With DFT-PBEsol, we obtain for ordered Sn₀.₅Ge₀.₅O₂ (Cmmm, orthorhombic) (+2% biaxial strain in the (001) plane) a calculated direct band gap of 0.436 eV.

Calculations on Mg2Cd3S4Te (I-4m2) with hybrid DFT (HSE06) yield a calculated direct band gap of 1.974 eV.

Calculations on M'-TaYO₄ (P2/c, monoclinic) (+1% biaxial strain in the (100) plane) with DFT-PBEsol yield a calculated direct band gap of 4.366 eV. As measured, unstrained TaYO4 (C2/c) has an optical gap of 5.0 eV (single crystal, absorption edge from Tauc plots of polarized transmittance).

Calculations on ordered Mo₀.₂₅W₀.₇₅S₂ (Imm2, orthorhombic) (+2.4% uniaxial strain along [001], other dimensions held) with GFN1-xTB (tight binding) yield a calculated direct band gap of 1.596 eV. When Mo0.25W0.75S2 (alloy, P63/mmc) is measured, the optical gap is 1.9 eV (1 layer, reflectance contrast at room temperature).

With DFT (LDA), we obtain for KMgAs (potassium magnesium arsenide) (P4/nmm, tetragonal) (-3% biaxial strain in the (100) plane) a calculated direct band gap of 1.054 eV.

Calculations on Janus SnSSe (P3m1) with hybrid DFT (HSE06) yield a calculated direct band gap of 1.842 eV.

With PBEsol0, we obtain for LiNa₂CuSe₂ (lithium sodium copper selenide) (P6̄m2, hexagonal) (+1% biaxial strain in the (0001) plane, other dimensions held) a calculated direct band gap of 2.108 eV.

Calculations on AlGa₂SbAs₂ (I4̄m2, tetragonal) with HSE06@PBE yield a calculated direct band gap of 1.003 eV.

Calculations on Li₈HfO₆ (lithium hafnium oxide) (R3̄, rhombohedral) with hybrid DFT (HSE06) yield a calculated direct band gap of 7.481 eV.

With HSE06@PBE, we obtain for WSi₃O₈ (C2, monoclinic) (-1% uniaxial strain along [001]) a calculated direct band gap of 2.834 eV.

With DFT-PBEsol, we obtain for LaF₃ (lanthanum fluoride) (P3̄m1, trigonal) (at 12 GPa) (remark: doubtful) a calculated direct band gap of 6.959 eV. As measured, LaF3 (P-3c1) at ambient pressure has a band gap of 11.2 eV (at an unstated temperature).

With HSE06@PBE, we obtain for ordered Ge₀.₅Si₀.₅O₂ (P2₁, monoclinic) (+3% biaxial strain in the (001) plane) a calculated direct band gap of 6.222 eV.

With DFT-PBE, we obtain for AgCuS (silver copper sulfide) (Cmcm, orthorhombic) (-1.2% biaxial strain in the (010) plane) (remark: doubtful: the gap is so narrow that the bands may be crossed or inverted) a calculated direct band gap of 0.173 eV. In experiments on unstrained AgCuS (room-temperature orthorhombic (beta), Cmc21), the band gap is 0.9 eV (optical diffuse reflectance).

With HSE06@PBE, we obtain for NaAu₃S₂ (sodium gold sulfide) (C2/m, monoclinic) (at 1.5 GPa) a calculated direct band gap of 1.876 eV.

With PBE+D4, we obtain for ordered Zn₀.₅Cd₀.₅Se₀.₅Te₀.₅ (Pmm2, orthorhombic) (-1% uniaxial strain along [010]) a calculated direct band gap of 0.617 eV.

Calculations on KLaHf2O6 (P4/mmm) with PBE0@PBE yield a calculated direct band gap of 6.136 eV.

With hybrid DFT (HSE06), we obtain for PbAl₂ZrO₆ (lead aluminum zirconium oxide) (R32, rhombohedral) a calculated direct band gap of 4.085 eV.

Calculations on Sn₂BiTaO₆ (tin bismuth tantalum oxide) (Pmm2, orthorhombic) with HSE06@PBE yield a calculated direct band gap of 2.700 eV.

Calculations on a freestanding sheet of GeBr₂ with HSE06@PBE yield a calculated direct band gap of 3.682 eV.

Calculations on half-Heusler PtScSb with GW (G₀W₀@PBEsol) yield a calculated direct band gap of 1.099 eV.

With HSEsol, we obtain for ordered Al₀.₆₂₅In₀.₁₂₅Ga₀.₂₅Sb₀.₂₅As₀.₇₅ (Pm, monoclinic) (+2% uniaxial strain along [010]) a calculated direct band gap of 1.390 eV.

With DFT-PBEsol, we obtain for Pb₂AlTaO₆ (lead aluminum tantalum oxide) (Fm3̄m, cubic) (on the lattice of Ba2AlTaO6) a calculated direct band gap of 2.631 eV.

With hybrid DFT (HSE06), we obtain for InP (indium phosphide) (-1% biaxial strain in the (001) plane) a calculated direct band gap of 1.355 eV. In the lab, unstrained InP (F-43m) shows a band gap of 1.35 eV (300 K).

With DFT-PBEsol, we obtain for ZnCd₂S₂Se (P3m1, trigonal) (+2.25% biaxial strain in the (0001) plane, other dimensions held) a calculated direct band gap of 0.610 eV.

Calculations on ordered In₀.₂₅Sc₀.₂₅Al₀.₅N (P4̄2m, tetragonal) with DFT-PBEsol yield a calculated direct band gap of 2.609 eV.

With hybrid DFT (HSE06), we obtain for a freestanding sheet of MoS₂ (molybdenum sulfide) (+1.5% uniaxial strain in its plane, at right angles to a shortest lattice vector, other dimensions held) a calculated direct band gap of 2.053 eV.

Calculations on ferroelectric NbLiO₃ (+1.6% uniaxial strain along [0001]) with GLLB-SC yield a calculated direct band gap of 6.019 eV. Measurements on unstrained NbLiO3 (R3c) find a smallest direct gap of 4.12 eV (optical absorption).

With HSE06@PBE, we obtain for ordered Al₀.₅Ga₁.₅O₃ (Cm, monoclinic) (+2% uniaxial strain along [001]) a calculated direct band gap of 4.163 eV. Experiment gives Al0.5Ga1.5O3 (alloy, monoclinic beta, C2/m) a band gap of 5.15 eV (film, XPS energy loss onset).

Calculations on ordered Hf₀.₅Zr₀.₂₅Ti₀.₂₅O₂ (Pmm2, orthorhombic) with hybrid DFT (HSE06) yield a calculated direct band gap of 3.875 eV.

Calculations on LiBiO3 (R-3c) with DFT-PBEsol yield a calculated direct band gap of 0.791 eV. Experimentally, LiBiO3 (Pccn) has an optical gap of 1.8 eV (diffuse reflectance).

With B3LYP, we obtain for InSb (indium antimonide) (at 4 GPa) a calculated direct band gap of 0.842 eV. When InSb (F-43m) at ambient pressure is measured, the band gap is 0.16 eV.

Calculations on AlBNAs (R3m) (-0.75% biaxial strain in the (10-10) plane) with DFT-PBEsol (remark: doubtful: the gap is so narrow that the bands may be crossed or inverted) yield a calculated direct band gap of 0.587 eV.